Computed values

Calculations on the (0001) facet of HfCu2P2 (P-3m1, No. 164) (12.1-Å-thick slab) with DFT-PBEsol yield an average distance from each atom to its closest neighbor of 2.312 angstrom, a distance between the top and bottom atomic planes of the slab of 9.733 angstrom and a minimum distance between any two atoms of 2.184 angstrom.
Calculations on ZrAs2 (Pnma) with DFT-r2SCAN yield a density of electronic states g(E) within roughly 0.4 eV on either side of the Fermi level of 0.161 states/eV per atom.
Calculations on the (010) facet of Ga4InAs3Sb2 (Cm, No. 8) (8.4-Å-thick slab) with DFT-PBEsol yield an average distance from each atom to its closest neighbor of 2.509 angstrom, a distance between the top and bottom atomic planes of the slab of 7.079 angstrom and a minimum distance between any two atoms of 2.444 angstrom.
With DFT-PBEsol, we obtain for the (001) facet of MnP-type platinum monosilicide (6.0-Å-thick slab) a density of electronic states g(E) within roughly 0.2 eV on either side of the Fermi level of 0.534 states/eV per atom.
Calculations on rock-salt PbSe (Fm-3m) with DFT (LDA) yield a vL (polycrystal) of 3.450 km s⁻¹, a shear sound speed (polycrystalline) of 1.961 km s⁻¹ and a Debye temperature from elastic constants of 216.2 K. Experimentally, it has a longitudinal speed of sound of 3200 m/s (300 K, ultrasonic pulse-echo), a transverse speed of sound of 1750 m/s (300 K, ultrasonic pulse-echo) and a Debye temperature of 138 K (cubic, single crystal).
Calculations on neutral antisite niobium on the tantalum sublattice (Nb_Ta) in ordered Ta0.5Nb0.5Co3 (P4/mmm, No. 123) (32-atom host supercell) with DFT-PBE yield an average outward breathing displacement of the defect's nearest neighbours of -0.002 angstrom and a largest host-atom relaxation distance of 0.002 angstrom.
With DFT-PBEsol, we obtain for Sb substituting for Sn in Ba2ZrSnO6 (P4/mmm) (1 in 4) (remark: doubtful: it includes the strain energy of another functional's geometry) a ΔE_sub of 1.48 eV.
With DFT (LDA), we obtain for ordered Sn0.125Si0.1875Ge0.6875 (Pm, No. 6) an average volume per atom of 22.6 Å³ per atom.
With DFT-PBEsol, we obtain for Zn3GaAl2In3O12 (Cm, No. 8) (remark: doubtful: it includes the strain energy of another functional's geometry) a formation enthalpy of -1.95 eV per atom.
Calculations on neutral antisite tungsten on the molybdenum sublattice (W_Mo) in a sheet of Mo2WS6 (36-atom host supercell) with DFT-HSE06 yield a CBM depth below vacuum of 3.93 eV.
With DFT-PBE, we obtain for the (100) surface of WMoN2 (Imm2) (8.6 Å film) a density of electronic states g(E) within roughly 0.2 eV on either side of the Fermi level of 0.587 states/eV per atom.
With DFT-PBEsol, we obtain for the (100) facet of LaLiSb2 (P4/nmm, No. 129) (6.5-Å-thick slab) a calculated Eg (direct) of 0.456 eV.
Calculations on the (001) facet of copper (Cu) (3.6-Å-thick slab) with EAM (force field) yield a surface energy per unit area of 1.30 J m⁻². In experiments on Cu (Fm-3m), the mean surface energy is 1.72 J/m² (at melting point).
Calculations on the (11-20) facet of W2TaC3 (P-6m2, No. 187) (8.8-Å-thick slab) with PET-OMat-S (machine-learned potential) yield a surface energy per unit area of 3.30 J m⁻².
With WC, we obtain for a neutral hydrogen-site vacancy (V_H) in a sheet of anhydrous lithium hydroxide (LiOH) (24-atom host supercell) (remark: doubtful) a VBM depth below vacuum of 5.35 eV.
With PET-OMat-S (machine-learned potential), we obtain for a neutral phosphorus-site vacancy (V_P) (site 2 of 3) in B3Al3P5As (Pmm2, No. 25) (24-atom cell, μi = μi(pure element)) a formation enthalpy of 2.75 eV.
Calculations on cubic cesium hexabromostannate(IV) with DFT-PBEsol yield a ρ_calc of 4.548 g/cm^3, an average distance from each atom to its closest neighbor of 2.890 angstrom, a lattice constant a of 10.81 angstrom and an average Br nearest-neighbor distance of 2.624 angstrom. Experimentally, it has a = 10.79 Å (J1_1 (K2PtCl6 type), diffraction).
With PBE+D3(BJ), we obtain for a sheet of Sb2Se2Te (R-3m) (2 layers) a CBM depth below vacuum of 4.65 eV.
With HSEsol, we obtain for ordered Zr0.5Ti0.5O2 (I-4m2, No. 119) a calculated band gap of 3.63 eV. In experiments on Zr0.5Ti0.5O2 (alloy, Pbcn), the band gap is 3.65 eV (diffuse reflectance at room temperature).
With PBE+D3(BJ), we obtain for neutral antisite aluminum on the zinc sublattice (Al_Zn) in Al2ZnSiO6 (P-3m1, No. 164) (40-atom host supercell) an average outward breathing displacement of the defect's nearest neighbours of -0.152 angstrom and a largest host-atom relaxation distance of 0.153 angstrom.
With DFT-r2SCAN, we obtain for RhVHf2 (P4/mmm, No. 123) a density of electronic states g(E) within roughly 0.2 eV on either side of the Fermi level of 0.981 states/eV per atom and an average electron speed at the Fermi level of 3.358 10⁵ m/s.
Calculations on Mo3WTa (Cm, No. 8) with DFT-PBEsol yield a minimum optical phonon frequency ω_min at the Γ point (imaginary modes negative) of 140.4 1/cm.
Calculations on the (001) surface of PtSn4 (Ccce) (9.6 Å film) with PET-OMAD-S (machine-learned potential) yield a surface energy per unit area of 0.77 J m⁻².
Calculations on the (001) surface of monoclinic ZrO2 (P21/c) (10.4 Å film) with revPBE yield a CBM depth below vacuum of 3.22 eV. When ZrO2 (phase not stated) is measured, the electron affinity is 2.07 eV.
With PBEsol+U, we obtain for ordered CuI0.75Br0.25 (P-43m, No. 215) (remark: doubtful: it includes the strain energy of another functional's geometry) a mixing energy relative to CuI and CuBr in the F-43m structure of 6.892 meV atom⁻¹.
With DFT-PBEsol, we obtain for Te substituting for As (next to 3 Mg and 1 Sn) in MgSnAs2 (R3m) (1 in 14) a density of electronic states g(E) within roughly 0.4 eV on either side of the Fermi level of 0.138 states/eV per atom.
With r2SCAN+rVV10, we obtain for the (010) surface of Pb3S2Se (Immm) (12.0 Å film) a surface energy per unit area of 0.32 J m⁻².
With PBE+D3(BJ), we obtain for W3NbS4Se4 (R3m, No. 160) a formation enthalpy of -0.81 eV per atom.
With DFT-PBE, we obtain for strontium lanthanum gallate (SrLaGaO4) (I4mm, No. 107) (remark: doubtful: it includes the strain energy of another functional's geometry) a formation enthalpy of -2.74 eV per atom.
Calculations on neutral antisite germanium on the magnesium sublattice (Ge_Mg) in magnesium metagermanate (MgGeO3) (C2/m, No. 12) (30-atom host supercell) with PBE+D3(BJ) yield a calculated largest energy gap near the Fermi level of 1.273 eV and a calculated HOMO-LUMO gap of 1.077 eV. Experiment gives undoped MgGeO3 (Pbca) an optical gap of 5.68 eV (polycrystal, 295 K, diffuse reflectance).
Calculations on a two-dimensional (2D) nanosheet of WSeTe (P6_3mc, No. 186) (number of layers: 2) with HSE06@PBE (remark: doubtful) yield a VBM depth below vacuum of 5.42 eV.
Calculations on the (010) facet of InAl5As6 (Cm, No. 8) (12.2-Å-thick slab) with DFT-PBEsol yield a CBM depth below vacuum of 4.37 eV.